Relaxed structures from a DFT study of Cr on Ge's site in Ge (Fd-3m)

They can include metastable forms and reference structures, such as a clean host or a free molecule. Learned potentials proposed many of the starting structures, and made any amorphous part.

A periodic cell (CrGe127, charge -2, net moment 4 μB), relaxed in r2SCAN:
128
Lattice="11.353 -11.353 0 11.353 0 11.353 0 -11.353 11.353" pbc="T T T"
Ge 10.674 -9.258 2.073
Ge 7.802 -6.384 2.115
Ge 4.975 -3.557 2.122
Ge 2.141 -0.705 2.161
Ge 9.245 -10.618 3.529
Ge 6.394 -7.802 3.543
Ge 3.553 -4.963 3.548
Ge 12.105 -13.485 3.561
Ge 10.646 -12.069 4.952
Ge 7.813 -9.234 4.962
Ge 13.49 -9.227 4.954
Ge 4.969 -6.392 4.964
Ge 10.654 -6.396 4.961
Ge 2.128 -3.558 4.976
Ge 7.811 -3.55 4.964
Ge 4.981 -0.71 4.98
Ge 12.066 -16.317 6.378
Ge 9.23 -13.476 6.387
Ge 14.904 -13.485 6.381
Ge 6.385 -10.638 6.378
Ge 12.062 -10.643 6.373
Ge 3.547 -7.802 6.385
Ge 9.223 -7.804 6.377
Ge 6.383 -4.964 6.381
Ge 10.643 -14.909 7.806
Ge 7.799 -12.065 7.806
Ge 13.483 -12.064 7.8
Ge 4.968 -9.233 7.802
Ge 10.646 -9.226 7.801
Ge 16.328 -9.223 7.806
Ge 2.118 -6.375 7.788
Ge 7.806 -6.388 7.802
Ge 13.484 -6.376 7.806
Ge 4.963 -3.55 7.809
Ge 10.652 -3.548 7.803
Ge 7.787 -0.703 7.782
Ge 12.086 -19.149 9.206
Ge 9.227 -16.326 9.231
Ge 14.899 -16.329 9.217
Ge 6.373 -13.473 9.232
Ge 12.066 -13.486 9.219
Ge 17.744 -13.483 9.214
Ge 3.528 -10.614 9.232
Ge 9.22 -10.64 9.22
Ge 14.904 -10.646 9.219
Ge 6.379 -7.802 9.217
Ge 12.06 -7.799 9.22
Ge 9.22 -4.96 9.216
Ge 10.642 -17.764 10.642
Ge 7.798 -14.906 10.641
Ge 13.484 -14.911 10.645
Ge 10.641 -12.069 10.64
Ge 16.328 -12.065 10.643
Ge 2.068 -9.237 10.64
Ge 7.798 -9.224 10.644
Ge 13.487 -9.221 10.64
Ge 19.18 -9.224 10.639
Ge 10.643 -6.378 10.643
Ge 16.322 -6.377 10.642
Ge 10.644 -0.639 10.629
Ge 4.937 -12.063 10.651
Ge 4.964 -6.392 10.652
Ge 7.811 -3.542 10.651
Ge 13.48 -3.513 10.652
Ge 14.876 -19.183 12.03
Ge 20.6 -13.451 12.028
Cr 12.103 -22.046 12.066
Ge 9.228 -19.164 12.092
Ge 6.386 -16.319 12.07
Ge 12.063 -16.338 12.056
Ge 17.738 -16.316 12.055
Ge 3.547 -13.478 12.111
Ge 9.219 -13.486 12.06
Ge 14.904 -13.485 12.057
Ge 6.369 -10.64 12.057
Ge 12.06 -10.641 12.054
Ge 17.754 -10.644 12.055
Ge 9.22 -7.8 12.057
Ge 14.903 -7.797 12.062
Ge 12.058 -4.947 12.057
Ge 13.482 -17.764 13.481
Ge 10.645 -14.914 13.475
Ge 16.322 -14.906 13.487
Ge 7.795 -12.064 13.476
Ge 13.483 -12.064 13.477
Ge 19.178 -12.062 13.483
Ge 4.942 -9.23 13.485
Ge 10.643 -9.221 13.48
Ge 16.331 -9.226 13.475
Ge 7.805 -6.378 13.483
Ge 13.481 -6.374 13.477
Ge 10.653 -3.514 13.483
Ge 14.917 -22.034 14.92
Ge 12.038 -19.182 14.881
Ge 17.733 -19.162 14.887
Ge 9.221 -16.33 14.897
Ge 14.896 -16.331 14.894
Ge 20.587 -16.304 14.887
Ge 6.382 -13.487 14.9
Ge 12.059 -13.485 14.892
Ge 17.747 -13.478 14.894
Ge 9.219 -10.645 14.892
Ge 14.903 -10.64 14.893
Ge 12.064 -7.797 14.895
Ge 16.323 -17.744 16.323
Ge 13.484 -14.906 16.317
Ge 19.165 -14.9 16.322
Ge 10.644 -12.062 16.318
Ge 16.323 -12.066 16.317
Ge 7.803 -9.222 16.316
Ge 13.482 -9.225 16.319
Ge 10.642 -6.379 16.315
Ge 17.737 -21.998 17.729
Ge 14.896 -19.16 17.74
Ge 20.583 -19.161 17.731
Ge 12.055 -16.319 17.73
Ge 17.743 -16.321 17.739
Ge 9.223 -13.482 17.737
Ge 14.892 -13.475 17.738
Ge 12.058 -10.639 17.741
Ge 19.165 -17.746 19.16
Ge 16.32 -14.898 19.157
Ge 13.479 -12.059 19.17
Ge 10.64 -9.222 19.168
Ge 20.557 -22.021 20.547
Ge 17.743 -19.159 20.584
Ge 14.891 -16.301 20.586
Ge 12.03 -13.457 20.585

A periodic cell (CrGe127, charge -1, net moment 3 μB), relaxed in r2SCAN:
128
Lattice="11.353 -11.353 0 11.353 0 11.353 0 -11.353 11.353" pbc="T T T"
Ge 10.661 -9.245 2.122
Ge 7.803 -6.382 2.12
Ge 4.967 -3.547 2.118
Ge 2.096 -0.677 2.094
Ge 12.082 -13.47 3.535
Ge 9.226 -10.626 3.544
Ge 6.388 -7.802 3.543
Ge 3.55 -4.963 3.544
Ge 10.642 -12.065 4.953
Ge 7.804 -9.225 4.966
Ge 13.484 -9.224 4.953
Ge 4.966 -6.387 4.965
Ge 10.647 -6.386 4.966
Ge 2.127 -3.542 4.96
Ge 7.809 -3.544 4.962
Ge 4.965 -0.706 4.96
Ge 12.069 -16.314 6.379
Ge 9.226 -13.481 6.381
Ge 14.903 -13.482 6.38
Ge 6.389 -10.639 6.38
Ge 12.062 -10.643 6.372
Ge 3.548 -7.804 6.388
Ge 9.223 -7.803 6.38
Ge 6.388 -4.965 6.379
Ge 10.644 -14.904 7.801
Ge 7.805 -12.063 7.8
Ge 13.48 -12.061 7.797
Ge 4.981 -9.224 7.798
Ge 10.646 -9.226 7.798
Ge 16.324 -9.224 7.801
Ge 2.129 -6.375 7.798
Ge 7.807 -6.386 7.803
Ge 13.484 -6.383 7.801
Ge 10.65 -3.557 7.798
Ge 4.968 -3.547 7.802
Ge 7.798 -0.705 7.799
Ge 12.092 -19.159 9.228
Ge 9.232 -16.324 9.23
Ge 14.905 -16.319 9.222
Ge 6.386 -13.475 9.23
Ge 12.064 -13.482 9.217
Ge 17.74 -13.482 9.219
Ge 3.554 -10.62 9.221
Ge 9.225 -10.643 9.218
Ge 14.901 -10.643 9.217
Ge 6.389 -7.802 9.222
Ge 12.063 -7.804 9.216
Ge 9.225 -4.966 9.219
Ge 10.649 -17.754 10.646
Ge 7.811 -14.898 10.643
Ge 13.482 -14.902 10.643
Ge 4.957 -12.06 10.645
Ge 10.649 -12.061 10.641
Ge 16.322 -12.062 10.641
Ge 2.15 -9.218 10.65
Ge 7.808 -9.226 10.643
Ge 13.485 -9.222 10.641
Ge 19.172 -9.229 10.647
Ge 4.982 -6.375 10.646
Ge 10.647 -6.385 10.641
Ge 16.322 -6.386 10.643
Ge 7.8 -3.557 10.642
Ge 13.48 -3.536 10.645
Ge 10.643 -0.722 10.659
Cr 12.052 -21.971 12.014
Ge 14.911 -19.148 12.048
Ge 20.57 -13.489 12.049
Ge 9.232 -19.165 12.084
Ge 6.388 -16.316 12.06
Ge 12.068 -16.328 12.061
Ge 17.742 -16.316 12.068
Ge 3.54 -13.471 12.081
Ge 9.229 -13.477 12.066
Ge 14.901 -13.48 12.06
Ge 6.378 -10.637 12.061
Ge 12.066 -10.64 12.063
Ge 17.746 -10.648 12.061
Ge 9.228 -7.805 12.06
Ge 14.901 -7.802 12.066
Ge 12.057 -4.957 12.061
Ge 13.484 -17.751 13.486
Ge 10.652 -14.903 13.483
Ge 16.319 -14.9 13.486
Ge 7.805 -12.055 13.481
Ge 13.484 -12.063 13.487
Ge 19.168 -12.065 13.486
Ge 4.957 -9.221 13.487
Ge 10.646 -9.223 13.488
Ge 16.324 -9.229 13.481
Ge 7.809 -6.388 13.485
Ge 13.477 -6.38 13.482
Ge 10.641 -3.537 13.488
Ge 14.891 -22.015 14.888
Ge 12.044 -19.162 14.896
Ge 17.739 -19.159 14.901
Ge 9.225 -16.321 14.896
Ge 14.899 -16.323 14.9
Ge 20.579 -16.319 14.901
Ge 6.384 -13.481 14.894
Ge 12.064 -13.48 14.908
Ge 17.741 -13.48 14.9
Ge 9.226 -10.642 14.908
Ge 14.903 -10.643 14.906
Ge 12.063 -7.801 14.907
Ge 16.322 -17.739 16.324
Ge 13.486 -14.903 16.326
Ge 19.156 -14.905 16.324
Ge 10.649 -12.058 16.331
Ge 16.324 -12.066 16.326
Ge 7.805 -9.221 16.327
Ge 13.48 -9.227 16.326
Ge 10.642 -6.383 16.328
Ge 17.735 -22.001 17.732
Ge 14.899 -19.16 17.735
Ge 12.058 -16.322 17.732
Ge 17.738 -16.321 17.748
Ge 9.225 -13.482 17.743
Ge 14.897 -13.476 17.748
Ge 20.584 -19.163 17.75
Ge 12.065 -10.641 17.756
Ge 19.162 -17.742 19.166
Ge 16.32 -14.898 19.167
Ge 13.482 -12.062 19.18
Ge 10.648 -9.226 19.182
Ge 20.582 -22.022 20.583
Ge 17.744 -19.165 20.583
Ge 14.896 -16.317 20.583
Ge 12.04 -13.482 20.578

A periodic cell (CrGe53, charge -2, net moment 4 μB), relaxed in r2SCAN with forces of up to 0.15 eV/Å left:
54
Lattice="8.5147 -8.5147 0 8.5147 0 8.5147 0 -8.5147 8.5147" pbc="T T T"
Ge 4.95 -3.566 2.101
Ge 7.853 -6.43 2.157
Ge 2.09 -0.664 2.156
Ge 9.242 -10.644 3.555
Ge 6.387 -7.789 3.554
Ge 3.541 -4.976 3.564
Ge 7.794 -9.237 4.957
Ge 4.95 -6.417 4.967
Ge 10.639 -6.389 4.97
Ge 2.099 -3.569 4.97
Ge 7.798 -3.558 4.971
Ge 4.962 -0.719 4.968
Ge 9.265 -13.511 6.402
Ge 6.381 -10.652 6.399
Ge 12.056 -10.672 6.394
Ge 3.525 -7.766 6.399
Ge 9.216 -7.819 6.396
Ge 6.358 -4.976 6.395
Ge 7.806 -12.097 7.793
Ge 4.936 -9.227 7.791
Ge 10.638 -9.241 7.813
Ge 2.069 -6.457 7.843
Ge 7.792 -6.394 7.808
Ge 13.494 -6.406 7.8
Ge 4.938 -3.578 7.833
Ge 10.623 -3.542 7.802
Ge 7.816 -0.702 7.841
Ge 12.021 -13.528 9.17
Ge 9.212 -10.668 9.238
Ge 14.889 -10.657 9.171
Ge 3.508 -10.621 9.248
Ge 6.362 -7.818 9.234
Ge 12.071 -7.82 9.239
Ge 9.212 -4.967 9.241
Cr 9.191 -16.357 9.25
Ge 6.413 -13.524 9.252
Ge 10.643 -12.103 10.636
Ge 7.797 -9.231 10.649
Ge 13.504 -9.249 10.638
Ge 4.926 -6.393 10.638
Ge 10.632 -6.403 10.648
Ge 7.784 -3.529 10.639
Ge 12.053 -16.351 12.088
Ge 9.197 -13.49 12.084
Ge 14.894 -13.5 12.057
Ge 6.367 -10.668 12.063
Ge 12.049 -10.65 12.06
Ge 9.214 -7.816 12.098
Ge 13.475 -12.074 13.476
Ge 10.634 -9.248 13.513
Ge 7.781 -6.397 13.513
Ge 14.893 -16.387 14.922
Ge 12.058 -13.488 14.92
Ge 9.16 -10.655 14.921

A periodic cell (CrGe53, charge -1, net moment 3 μB), relaxed in r2SCAN:
54
Lattice="8.5147 -8.5147 0 8.5147 0 8.5147 0 -8.5147 8.5147" pbc="T T T"
Ge 7.812 -6.401 2.102
Ge 4.963 -3.547 2.12
Ge 2.102 -0.703 2.103
Ge 9.239 -10.641 3.544
Ge 6.382 -7.779 3.539
Ge 3.547 -4.965 3.558
Ge 7.805 -9.215 4.939
Ge 10.635 -6.391 4.944
Ge 4.953 -6.398 4.973
Ge 2.113 -3.556 4.969
Ge 7.812 -3.538 4.975
Ge 4.969 -0.7 4.969
Ge 9.261 -13.486 6.414
Ge 6.392 -10.633 6.374
Ge 12.058 -10.645 6.385
Ge 3.534 -7.764 6.415
Ge 9.219 -7.804 6.386
Ge 6.378 -4.968 6.385
Ge 7.807 -12.06 7.79
Ge 4.96 -9.222 7.787
Ge 10.642 -9.222 7.804
Ge 7.798 -6.388 7.803
Ge 13.48 -6.387 7.79
Ge 4.959 -3.553 7.799
Ge 10.641 -3.553 7.794
Ge 2.143 -6.367 7.873
Ge 7.779 -0.729 7.886
Cr 9.22 -16.318 9.208
Ge 6.388 -13.486 9.214
Ge 12.08 -13.456 9.2
Ge 14.867 -10.672 9.202
Ge 3.538 -10.638 9.216
Ge 9.218 -10.643 9.234
Ge 6.373 -7.808 9.23
Ge 12.066 -7.801 9.232
Ge 9.224 -4.968 9.231
Ge 10.65 -12.063 10.637
Ge 7.8 -9.219 10.645
Ge 13.492 -9.226 10.636
Ge 4.954 -6.38 10.636
Ge 10.64 -6.39 10.647
Ge 7.8 -3.541 10.635
Ge 12.051 -16.338 12.051
Ge 9.209 -13.485 12.05
Ge 14.908 -13.49 12.068
Ge 6.381 -10.645 12.07
Ge 12.056 -10.629 12.07
Ge 9.22 -7.806 12.084
Ge 13.482 -12.061 13.47
Ge 10.642 -9.217 13.51
Ge 7.808 -6.387 13.51
Ge 14.909 -16.351 14.93
Ge 12.055 -13.487 14.888
Ge 9.198 -10.632 14.935

A periodic cell (CrGe53, net moment 2 μB), relaxed in HSE06:
54
Lattice="8.5147 -8.5147 0 8.5147 0 8.5147 0 -8.5147 8.5147" pbc="T T T"
Ge 4.967 -3.547 2.14
Ge 7.749 -6.317 2.164
Ge 2.194 -0.769 2.165
Ge 9.222 -10.661 3.556
Ge 6.368 -7.801 3.555
Ge 3.542 -4.973 3.555
Ge 7.808 -9.218 4.951
Ge 4.949 -6.391 4.981
Ge 10.643 -6.388 4.957
Ge 2.125 -3.565 4.982
Ge 7.808 -3.532 4.98
Ge 4.982 -0.706 4.979
Ge 9.218 -13.497 6.396
Ge 6.388 -10.639 6.369
Ge 12.062 -10.643 6.385
Ge 3.528 -7.804 6.397
Ge 9.225 -7.804 6.384
Ge 6.385 -4.968 6.386
Ge 7.808 -12.052 7.784
Ge 4.974 -9.218 7.783
Ge 10.644 -9.223 7.797
Ge 2.068 -6.442 7.824
Ge 7.806 -6.386 7.797
Ge 13.475 -6.388 7.787
Ge 10.644 -3.557 7.788
Ge 4.964 -3.55 7.794
Ge 7.852 -0.666 7.803
Ge 6.369 -13.46 9.195
Ge 12.045 -13.498 9.175
Ge 3.569 -10.66 9.194
Ge 9.226 -10.645 9.225
Ge 14.915 -10.63 9.175
Ge 6.383 -7.802 9.225
Ge 12.066 -7.806 9.226
Ge 9.223 -4.964 9.225
Cr 9.211 -16.334 9.369
Ge 10.658 -12.07 10.616
Ge 7.809 -9.22 10.633
Ge 13.498 -9.231 10.617
Ge 4.956 -6.373 10.616
Ge 10.641 -6.388 10.633
Ge 7.797 -3.534 10.617
Ge 14.9 -13.476 12.041
Ge 12.07 -10.642 12.041
Ge 12.085 -16.313 12.07
Ge 9.237 -13.459 12.071
Ge 6.393 -10.636 12.069
Ge 9.225 -7.804 12.068
Ge 13.484 -12.059 13.456
Ge 10.656 -9.228 13.464
Ge 7.799 -6.375 13.464
Ge 14.916 -16.311 14.903
Ge 12.068 -13.48 14.885
Ge 9.239 -10.631 14.903

A periodic cell (CrGe53, charge -2, net moment 4 μB), relaxed in HSE06:
54
Lattice="8.5147 -8.5147 0 8.5147 0 8.5147 0 -8.5147 8.5147" pbc="T T T"
Ge 4.965 -3.55 2.096
Ge 7.85 -6.423 2.169
Ge 2.103 -0.655 2.172
Ge 9.257 -10.636 3.56
Ge 6.387 -7.774 3.563
Ge 3.553 -4.96 3.559
Ge 7.802 -9.227 4.952
Ge 4.954 -6.402 4.969
Ge 10.654 -6.375 4.961
Ge 2.111 -3.56 4.969
Ge 7.817 -3.541 4.965
Ge 4.975 -0.7 4.965
Ge 9.267 -13.497 6.393
Ge 12.076 -10.662 6.385
Ge 6.387 -10.644 6.391
Ge 3.536 -7.765 6.389
Ge 9.226 -7.803 6.386
Ge 6.367 -4.952 6.385
Ge 7.81 -12.086 7.789
Ge 4.946 -9.22 7.787
Ge 10.651 -9.231 7.796
Ge 2.079 -6.445 7.815
Ge 7.798 -6.377 7.796
Ge 13.506 -6.388 7.788
Ge 4.963 -3.551 7.835
Ge 10.64 -3.52 7.79
Ge 7.833 -0.668 7.781
Ge 14.927 -10.614 9.149
Ge 12.034 -13.514 9.152
Ge 9.227 -10.658 9.227
Ge 6.372 -7.803 9.227
Ge 12.077 -7.803 9.225
Ge 9.225 -4.95 9.225
Cr 9.202 -16.345 9.262
Ge 6.423 -13.518 9.253
Ge 3.514 -10.604 9.253
Ge 10.652 -12.099 10.624
Ge 7.803 -9.226 10.636
Ge 13.524 -9.222 10.621
Ge 4.934 -6.377 10.626
Ge 10.646 -6.382 10.636
Ge 7.806 -3.501 10.621
Ge 14.91 -13.476 12.03
Ge 12.065 -10.635 12.03
Ge 12.072 -16.336 12.084
Ge 9.205 -13.481 12.08
Ge 6.379 -10.653 12.068
Ge 9.225 -7.804 12.074
Ge 13.486 -12.058 13.453
Ge 10.656 -9.232 13.481
Ge 7.798 -6.372 13.48
Ge 14.903 -16.353 14.888
Ge 12.072 -13.47 14.909
Ge 9.187 -10.635 14.894

A periodic cell (CrGe53, charge +2, net moment 4 μB), relaxed in HSE06 with forces of up to 0.11 eV/Å left:
54
Lattice="8.5147 -8.5147 0 8.5147 0 8.5147 0 -8.5147 8.5147" pbc="T T T"
Ge 2.226 -0.801 2.144
Ge 4.954 -3.534 2.175
Ge 7.552 -6.133 2.329
Ge 9.24 -10.675 3.53
Ge 3.53 -4.982 3.544
Ge 6.338 -7.859 3.564
Ge 7.84 -9.233 4.949
Ge 4.931 -6.382 5.002
Ge 10.66 -6.422 4.951
Ge 2.136 -3.578 5
Ge 7.796 -3.521 4.994
Ge 5.001 -0.715 4.998
Ge 6.396 -10.645 6.335
Ge 9.221 -13.514 6.397
Ge 12.066 -10.642 6.377
Ge 3.515 -7.832 6.402
Ge 9.226 -7.804 6.37
Ge 6.395 -4.979 6.376
Ge 7.829 -12.032 7.774
Ge 4.999 -9.231 7.778
Ge 10.647 -9.222 7.791
Ge 7.815 -6.394 7.801
Ge 13.456 -6.403 7.777
Ge 4.976 -3.559 7.792
Ge 10.653 -3.582 7.779
Ge 7.877 -0.654 7.84
Ge 2.056 -6.472 7.862
Ge 6.335 -13.423 9.132
Ge 12.051 -13.509 9.162
Ge 3.585 -10.678 9.153
Ge 9.223 -10.626 9.206
Ge 14.924 -10.634 9.166
Ge 6.39 -7.808 9.203
Ge 12.05 -7.799 9.21
Ge 9.227 -4.968 9.206
Cr 9.129 -16.245 9.521
Ge 10.674 -12.048 10.592
Ge 7.814 -9.214 10.637
Ge 13.476 -9.244 10.596
Ge 4.971 -6.384 10.62
Ge 10.636 -6.391 10.637
Ge 7.806 -3.548 10.621
Ge 12.101 -16.334 12.044
Ge 14.906 -13.483 12.025
Ge 12.074 -10.646 12.034
Ge 9.296 -13.439 12.067
Ge 6.405 -10.624 12.055
Ge 9.222 -7.8 12.052
Ge 13.492 -12.07 13.453
Ge 10.655 -9.228 13.455
Ge 7.803 -6.378 13.471
Ge 14.932 -16.306 14.908
Ge 12.069 -13.488 14.852
Ge 9.263 -10.619 14.907

A periodic cell (CrGe53, charge +1, net moment 5 μB), relaxed in HSE06 with forces of up to 0.15 eV/Å left:
54
Lattice="8.5147 -8.5147 0 8.5147 0 8.5147 0 -8.5147 8.5147" pbc="T T T"
Ge 4.958 -3.532 2.147
Ge 2.185 -0.783 2.171
Ge 7.603 -6.273 2.318
Ge 9.207 -10.656 3.529
Ge 3.536 -4.975 3.53
Ge 6.326 -7.871 3.582
Ge 7.814 -9.244 4.969
Ge 4.947 -6.376 4.976
Ge 10.651 -6.405 4.957
Ge 2.142 -3.563 4.968
Ge 7.804 -3.524 4.976
Ge 4.991 -0.716 4.971
Ge 9.248 -13.495 6.39
Ge 6.39 -10.666 6.38
Ge 12.066 -10.639 6.37
Ge 3.547 -7.794 6.386
Ge 9.225 -7.81 6.375
Ge 6.397 -4.969 6.37
Ge 7.834 -12.064 7.792
Ge 4.992 -9.215 7.776
Ge 10.645 -9.229 7.786
Ge 2.206 -6.354 7.802
Ge 7.814 -6.389 7.786
Ge 13.459 -6.408 7.786
Ge 10.636 -3.566 7.782
Ge 4.987 -3.542 7.779
Ge 7.788 -0.722 7.866
Ge 6.365 -13.474 9.167
Ge 12.095 -13.46 9.185
Ge 14.89 -10.653 9.205
Ge 3.554 -10.644 9.154
Ge 9.23 -10.64 9.222
Ge 6.396 -7.803 9.213
Ge 12.051 -7.812 9.225
Ge 9.22 -4.968 9.218
Cr 9.184 -16.189 9.314
Ge 10.663 -12.059 10.604
Ge 13.452 -9.255 10.618
Ge 7.821 -9.212 10.623
Ge 4.986 -6.372 10.611
Ge 10.632 -6.394 10.626
Ge 7.793 -3.559 10.622
Ge 12.08 -16.304 12.033
Ge 6.404 -10.627 12.044
Ge 9.265 -13.475 12.05
Ge 14.909 -13.491 12.063
Ge 12.053 -10.659 12.077
Ge 9.227 -7.805 12.068
Ge 13.489 -12.076 13.465
Ge 10.647 -9.217 13.479
Ge 7.817 -6.388 13.483
Ge 14.922 -16.321 14.915
Ge 12.064 -13.487 14.883
Ge 9.23 -10.609 14.927

A periodic cell (CrGe53, charge +2, net moment 2 μB), relaxed in HSE06:
54
Lattice="8.5147 -8.5147 0 8.5147 0 8.5147 0 -8.5147 8.5147" pbc="T T T"
Ge 7.713 -6.278 2.196
Ge 4.968 -3.546 2.15
Ge 2.232 -0.807 2.196
Ge 9.217 -10.666 3.548
Ge 6.364 -7.804 3.548
Ge 3.542 -4.971 3.546
Ge 7.809 -9.216 4.963
Ge 4.946 -6.39 4.999
Ge 10.645 -6.388 4.964
Ge 2.124 -3.566 5
Ge 7.809 -3.531 4.995
Ge 4.986 -0.705 4.994
Ge 9.22 -13.506 6.387
Ge 6.387 -10.64 6.35
Ge 12.064 -10.642 6.374
Ge 3.52 -7.802 6.389
Ge 9.226 -7.803 6.368
Ge 6.386 -4.966 6.374
Ge 7.807 -12.05 7.785
Ge 4.975 -9.22 7.785
Ge 10.644 -9.22 7.812
Ge 2.069 -6.44 7.837
Ge 7.808 -6.386 7.812
Ge 13.476 -6.385 7.787
Ge 4.964 -3.55 7.813
Ge 10.646 -3.558 7.787
Ge 7.846 -0.674 7.811
Ge 6.364 -13.453 9.177
Ge 12.041 -13.501 9.157
Ge 3.575 -10.667 9.176
Ge 9.222 -10.645 9.202
Ge 14.916 -10.629 9.159
Ge 6.382 -7.808 9.202
Ge 12.07 -7.798 9.204
Ge 9.229 -4.961 9.203
Cr 9.207 -16.338 9.412
Ge 10.656 -12.069 10.626
Ge 7.805 -9.224 10.647
Ge 13.498 -9.227 10.628
Ge 4.956 -6.376 10.626
Ge 10.645 -6.384 10.649
Ge 7.798 -3.536 10.628
Ge 14.903 -13.481 12.023
Ge 12.066 -10.637 12.023
Ge 9.225 -7.804 12.045
Ge 12.089 -16.31 12.063
Ge 9.241 -13.454 12.064
Ge 6.394 -10.636 12.061
Ge 13.483 -12.06 13.461
Ge 10.654 -9.226 13.474
Ge 7.8 -6.379 13.473
Ge 14.923 -16.314 14.899
Ge 12.066 -13.48 14.869
Ge 9.236 -10.624 14.896

A periodic cell (CrGe53, charge +1, net moment 3 μB), relaxed in HSE06:
54
Lattice="8.5147 -8.5147 0 8.5147 0 8.5147 0 -8.5147 8.5147" pbc="T T T"
Ge 7.69 -6.261 2.19
Ge 4.968 -3.547 2.158
Ge 2.252 -0.829 2.191
Ge 9.22 -10.669 3.544
Ge 6.359 -7.801 3.544
Ge 3.535 -4.978 3.545
Ge 7.812 -9.214 4.947
Ge 4.941 -6.387 4.997
Ge 10.641 -6.391 4.95
Ge 2.128 -3.573 4.997
Ge 7.804 -3.525 4.995
Ge 4.991 -0.71 4.995
Ge 9.22 -13.51 6.399
Ge 6.39 -10.636 6.352
Ge 12.065 -10.645 6.38
Ge 3.515 -7.802 6.401
Ge 9.226 -7.803 6.371
Ge 6.383 -4.965 6.38
Ge 7.814 -12.041 7.777
Ge 4.984 -9.213 7.777
Ge 10.643 -9.221 7.795
Ge 7.807 -6.386 7.794
Ge 13.467 -6.391 7.779
Ge 4.964 -3.55 7.809
Ge 10.64 -3.566 7.779
Ge 7.859 -0.66 7.836
Ge 2.06 -6.45 7.857
Ge 12.042 -13.499 9.174
Ge 6.354 -13.443 9.156
Ge 3.585 -10.676 9.156
Ge 9.228 -10.641 9.215
Ge 14.915 -10.629 9.174
Ge 6.386 -7.801 9.215
Ge 12.064 -7.806 9.215
Ge 9.223 -4.966 9.214
Cr 9.211 -16.335 9.452
Ge 10.658 -12.062 10.616
Ge 7.812 -9.216 10.63
Ge 13.49 -9.23 10.616
Ge 4.963 -6.373 10.616
Ge 10.638 -6.391 10.63
Ge 7.796 -3.543 10.616
Ge 14.902 -13.479 12.039
Ge 12.067 -10.639 12.039
Ge 12.093 -16.314 12.058
Ge 9.237 -13.452 12.057
Ge 6.401 -10.63 12.059
Ge 9.225 -7.804 12.06
Ge 13.484 -12.059 13.454
Ge 10.652 -9.225 13.468
Ge 7.802 -6.379 13.468
Ge 14.929 -16.314 14.907
Ge 12.065 -13.483 14.867
Ge 9.236 -10.619 14.905

A periodic cell (CrGe53, net moment 2 μB), relaxed in DD-RSH-CAM:
54
Lattice="8.5147 -8.5147 0 8.5147 0 8.5147 0 -8.5147 8.5147" pbc="T T T"
Ge 4.966 -3.548 2.146
Ge 7.722 -6.288 2.18
Ge 2.223 -0.796 2.18
Ge 9.221 -10.664 3.556
Ge 6.365 -7.802 3.555
Ge 3.54 -4.975 3.555
Ge 7.809 -9.217 4.95
Ge 4.949 -6.391 4.982
Ge 10.643 -6.389 4.956
Ge 2.125 -3.566 4.983
Ge 7.806 -3.532 4.982
Ge 4.983 -0.707 4.98
Ge 9.224 -13.5 6.396
Ge 6.388 -10.638 6.367
Ge 12.062 -10.642 6.385
Ge 3.525 -7.798 6.397
Ge 9.225 -7.805 6.385
Ge 6.385 -4.968 6.386
Ge 7.811 -12.05 7.78
Ge 4.975 -9.215 7.778
Ge 10.644 -9.223 7.798
Ge 2.06 -6.449 7.828
Ge 7.806 -6.386 7.798
Ge 13.473 -6.39 7.784
Ge 10.642 -3.56 7.785
Ge 4.964 -3.55 7.795
Ge 7.853 -0.666 7.798
Ge 12.04 -13.502 9.164
Ge 6.359 -13.448 9.185
Ge 3.581 -10.67 9.184
Ge 9.227 -10.646 9.226
Ge 14.918 -10.627 9.166
Ge 6.381 -7.802 9.225
Ge 12.067 -7.807 9.226
Ge 9.222 -4.963 9.226
Cr 9.206 -16.338 9.4
Ge 10.663 -12.072 10.612
Ge 7.811 -9.217 10.632
Ge 13.501 -9.234 10.614
Ge 4.954 -6.368 10.612
Ge 10.639 -6.39 10.633
Ge 7.793 -3.532 10.615
Ge 14.899 -13.476 12.038
Ge 12.071 -10.642 12.038
Ge 12.09 -16.31 12.071
Ge 9.24 -13.453 12.072
Ge 6.395 -10.634 12.067
Ge 9.225 -7.804 12.071
Ge 13.485 -12.059 13.455
Ge 10.659 -9.228 13.464
Ge 7.799 -6.372 13.464
Ge 14.917 -16.312 14.901
Ge 12.068 -13.48 14.883
Ge 9.239 -10.63 14.9

A periodic cell (CrGe53, charge -1, net moment 3 μB), relaxed in DD-RSH-CAM:
54
Lattice="8.5147 -8.5147 0 8.5147 0 8.5147 0 -8.5147 8.5147" pbc="T T T"
Ge 7.78 -6.379 2.108
Ge 4.968 -3.545 2.123
Ge 2.136 -0.726 2.103
Ge 9.241 -10.641 3.532
Ge 6.382 -7.786 3.536
Ge 3.548 -4.964 3.554
Ge 7.806 -9.221 4.934
Ge 10.642 -6.389 4.938
Ge 4.964 -6.397 4.959
Ge 2.114 -3.549 4.96
Ge 7.822 -3.542 4.967
Ge 4.971 -0.695 4.964
Ge 9.274 -13.486 6.408
Ge 6.394 -10.636 6.373
Ge 12.063 -10.644 6.375
Ge 3.548 -7.755 6.405
Ge 9.223 -7.805 6.376
Ge 6.385 -4.966 6.375
Ge 7.818 -12.061 7.78
Ge 4.97 -9.213 7.779
Ge 10.643 -9.225 7.793
Ge 7.805 -6.386 7.794
Ge 13.477 -6.393 7.783
Ge 10.636 -3.552 7.783
Ge 4.965 -3.55 7.786
Ge 2.178 -6.347 7.855
Ge 7.766 -0.742 7.883
Cr 9.227 -16.309 9.196
Ge 6.378 -13.473 9.198
Ge 12.1 -13.447 9.202
Ge 14.86 -10.682 9.205
Ge 3.556 -10.649 9.197
Ge 9.227 -10.645 9.23
Ge 6.385 -7.803 9.229
Ge 12.064 -7.807 9.229
Ge 9.222 -4.964 9.23
Ge 10.656 -12.067 10.635
Ge 7.812 -9.218 10.644
Ge 13.486 -9.234 10.636
Ge 4.964 -6.375 10.636
Ge 10.639 -6.39 10.643
Ge 7.793 -3.542 10.636
Ge 12.06 -16.337 12.044
Ge 9.21 -13.487 12.044
Ge 14.916 -13.496 12.073
Ge 6.389 -10.642 12.071
Ge 12.049 -10.629 12.073
Ge 9.226 -7.804 12.09
Ge 13.484 -12.061 13.464
Ge 10.644 -9.216 13.518
Ge 7.812 -6.387 13.519
Ge 14.911 -16.357 14.929
Ge 12.058 -13.486 14.885
Ge 9.19 -10.628 14.932
